Computed values

rhombohedral SbAlPAs [R3m, no. 160] was studied in DFT (PBEsol), where its calculated electronic band gap equals 0.00 eV.
Within DFT (PBEsol), trigonal BeHg7SSe7 [P3m1, no. 156] is found to have a calculated electronic band gap of 0.00 eV.
Within HSE06 hybrid DFT, orthorhombic AgCu [Amm2, no. 38] is found to have a calculated electronic band gap of 0.00 eV.
triclinic CsRbHOCl [P1, no. 1] was studied in DFT (PBEsol), where its calculated electronic band gap equals 3.17 eV.
Within HSE06 hybrid DFT, YCuMnGe2 [I-4m2] (-1.5% uniaxial strain along [110]) is found to have a calculated electronic band gap of 0.00 eV.
Within r2SCAN meta-GGA, Cs3RbTe2 [P-4m2] is found to have a calculated electronic band gap of 2.12 eV.
Within DFT-LDA, orthorhombic AgNCO [Cmcm, no. 63] (+1% biaxial strain in the (100) plane) (remark: doubtful: it relaxed to a cell whose proportions differ from the given one's by over 8%) is found to have a calculated electronic band gap of 1.40 eV. Measurements on unstrained AgNCO (Cmcm) find an optical gap of 4.0 eV (optical).
Within HISS, cubic Co3Ni [Pm-3m, no. 221] (at 6 GPa) is found to have a calculated electronic band gap of 0.00 eV.
Within DFT-LDA, cubic MgPtZnIn [F-43m, no. 216] is found to have a calculated electronic band gap of 0.00 eV.
BaAuO2 [P63/mmc] (+2.25% shear strain between [0001] and [11-20]) was studied in HSE06 hybrid DFT, where its calculated electronic band gap equals 0.00 eV.
tetragonal KRbH2F4 [I422, no. 97] was studied in r2SCAN meta-GGA, where its calculated electronic band gap equals 7.80 eV.
Within HSE12, triclinic ScZn2SbSO5 [P1, no. 1] is found to have a calculated electronic band gap of 3.41 eV.
rhombohedral RhF3 [R-3c, no. 167] was studied in DFT (PBEsol), where its calculated electronic band gap equals 0.82 eV.
Within CAM-B3LYP, monoclinic AuTlBr4 [C2/m, no. 12] (-2.25% biaxial strain in the (010) plane, other dimensions held) is found to have a calculated electronic band gap of 3.85 eV.
orthorhombic Ga5PAs3Sb [Imm2, no. 44] (on the lattice of Al5PAs3Sb) was studied in HSE06 hybrid DFT, where its calculated electronic band gap equals 1.10 eV.
Within MVS, trigonal GeSi5C6 [P3m1, no. 156] (on the lattice of SnSi5C6) is found to have a calculated electronic band gap of 2.20 eV.
trigonal CsScS2O8 [P-3m1, no. 164] was studied in r2SCAN meta-GGA, where its calculated electronic band gap equals 4.78 eV.
Within DD-r2SCANH, trigonal CsCdBiCl6 [P312, no. 149] (on the lattice of TlCdBiCl6) is found to have a calculated electronic band gap of 6.32 eV.
Within HSE06 hybrid DFT, monoclinic SiGe3O8 [P2, no. 3] is found to have a calculated electronic band gap of 4.69 eV.
rhombohedral Ga5P3AsSb [R3m, no. 160] was studied in GW (G0W0@r2SCAN), where its calculated electronic band gap equals 0.82 eV.
Within DFT (PBEsol), SrAgI3Br3 [P1] is found to have a calculated electronic band gap of 0.00 eV.
Within HSE06 hybrid DFT, cubic LiYAuAl [F-43m, no. 216] is found to have a calculated electronic band gap of 0.43 eV.
Within r2SCANh+SOC, K2NiF4-type Ba2SnO4 is found to have a calculated electronic band gap of 4.27 eV.
Within r2SCAN meta-GGA, rhombohedral Sn3MgSe2Te2 [R3m, no. 160] (on the lattice of Pb3MgSe2Te2) is found to have a calculated electronic band gap of 0.50 eV.
M'-GdTaO4 (+2% biaxial strain in the (001) plane, other dimensions held) was studied in r2SCAN0, where its calculated electronic band gap equals 6.85 eV.
Within BEEF-vdW, tetragonal Sc2P [P4/nmm, no. 129] (on the lattice of Sc2As) is found to have a calculated electronic band gap of 0.00 eV.
trigonal Pd3MgIn2 [P-3m1, no. 164] was studied in r2SCAN meta-GGA, where its calculated electronic band gap equals 0.00 eV.
rhombohedral ScBiSbInO6 [R3, no. 146] (at 8 GPa) was studied in DFT (PBEsol), where its calculated electronic band gap equals 2.39 eV.
Within HSE06 hybrid DFT, orthorhombic Be2Cd3STe4 [Imm2, no. 44] (at 6 GPa) is found to have a calculated electronic band gap of 2.01 eV.
Within HSE06 hybrid DFT, tetragonal Hf2Pd [I4/mmm, no. 139] is found to have a calculated electronic band gap of 0.00 eV.
tetragonal Cs2MgI2Br2 [I4/mmm, no. 139] was studied in GW (G0W0@HSE06), where its calculated electronic band gap equals 5.68 eV.
Within N12-SX, tetragonal BaCuAlSi2 [I-4m2, no. 119] (-0.8% uniaxial strain along [001]) is found to have a calculated electronic band gap of 0.00 eV.